DFT results

compound & symmetry & experiment & method & result \\
\hline
Ga4AlN5 & P-4m2 & Al0.2Ga0.8N (alloy, P63mc): optical gap = 3.88 eV (film, 298 K, n-type, on sapphire, transmission cut-off near 320 nm, optical transmission); Al0.2Ga0.8N (alloy, wurtzite, P63mc): band gap = 3.88 eV (film, 295 K, optical transmission) & HSE06 & theoretical direct band gap 3.13 eV; theoretical energy gap including spin-orbit interaction 3.12 eV \\
monoclinic ordered Ga0.5Al1.5O3 & #12 & Ga0.5Al1.5O3 (alloy, R-3c): band gap = 7.88 eV (film, XPS energy-loss onset) & HSE06 & theoretical direct band gap 5.81 eV \\
trigonal LiBiSe2 & #164 & - & r2SCAN+rVV10 & theoretical direct band gap 1.44 eV \\
orthorhombic Ba5Bi2Te2 & #63 & - & HSE06 & theoretical direct band gap 0.71 eV; theoretical energy gap including spin-orbit interaction 0.44 eV \\
orthorhombic MgGa2SeS3 & #62 & - & HSE06+D3 & theoretical direct band gap 3.00 eV; theoretical energy gap including spin-orbit interaction 2.92 eV; crystallographic density D_x 3.72 g/cm^3; energy above the convex hull of competing phases 77 meV/atom \\
monoclinic ordered Sc0.25Al0.75N & #8 & - & HSE06 & theoretical direct band gap 5.11 eV \\
monoclinic Sc7VO12 & #15 & - & HSE06 & theoretical direct band gap 3.60 eV; crystallographic density D_x 3.97 g/cm^3; energy above the convex hull of competing phases 7 meV/atom \\
monoclinic Cu3Ga7Al4(NH3)4Te2Se16 & #5 & - & HSE06 & theoretical direct band gap 1.25 eV \\
trigonal LaTiSbO6 & #149 & - & HSE06 & theoretical direct band gap 4.83 eV \\
rhombohedral Y2GeTe4 & #166 & - & HSE06 & theoretical direct band gap 1.68 eV; theoretical energy gap including spin-orbit interaction 1.41 eV \\
CuNbF8 & P2/c & - & HSE06 & theoretical direct band gap 3.82 eV; theoretical energy gap including spin-orbit interaction 3.72 eV \\
rhombohedral CaHgO2 & #166 & - & HSE06 & theoretical direct band gap 4.31 eV; theoretical energy gap including spin-orbit interaction 3.79 eV; crystallographic density D_x 6.48 g/cm^3; energy above the convex hull of competing phases -129 meV/atom \\
Be4BCl3F8 & Amm2 & - & HSE06 & theoretical direct band gap 6.19 eV \\
La3AlO6 & Pnma & - & HSE06 & theoretical direct band gap 5.48 eV; crystallographic density D_x 5.29 g/cm^3; energy above the convex hull of competing phases 67 meV/atom \\
orthorhombic Ba2TiO4 & #62 & Ba2TiO4 (P21/c): density = 5.3 g/cm³ (pycnometric) & HSE06 & theoretical direct band gap 5.74 eV; theoretical energy gap including spin-orbit interaction 5.75 eV; crystallographic density D_x 5.16 g/cm^3; energy above the convex hull of competing phases 12 meV/atom \\
β-GeS2 & P21/c & - & HSE06 & theoretical direct band gap 3.47 eV \\
triclinic Li2CaMgAl2N4 & #2 & - & HSE06 & theoretical direct band gap 4.33 eV \\
orthorhombic Ag2GeTe2S & #36 & - & HSE06+D3 & theoretical direct band gap 1.09 eV; theoretical energy gap including spin-orbit interaction 0.80 eV; crystallographic density D_x 6.00 g/cm^3; energy above the convex hull of competing phases 84 meV/atom \\
tetragonal AlSbO4 & #109 & - & HSE06 & theoretical direct band gap 3.46 eV; theoretical energy gap including spin-orbit interaction 3.46 eV \\
SnSi9 & C2/m & - & HSE06 & theoretical direct band gap 0.78 eV; theoretical energy gap including spin-orbit interaction 0.69 eV \\
tetragonal ordered Ga0.25Al0.75N & #121 & Ga0.25Al0.75N (alloy, wurtzite, P63mc): band gap = 5.25 eV (film, 300 K, deep-UV photoluminescence); Ga0.25Al0.75N (alloy, P63mc): band gap = 5.2 eV (film, doped, 295 K, photoluminescence) & HSE06 & theoretical direct band gap 4.61 eV; theoretical energy gap including spin-orbit interaction 4.59 eV \\
orthorhombic Li2SnSe3 & #36 & - & HSE06 & theoretical direct band gap 2.52 eV; theoretical energy gap including spin-orbit interaction 2.43 eV \\
monoclinic ordered Na0.5Li0.5MgZn2GaO5 & #4 & - & HSE06 & theoretical direct band gap 3.85 eV \\
rhombohedral COS & #160 & - & HSE06 & theoretical direct band gap 6.08 eV \\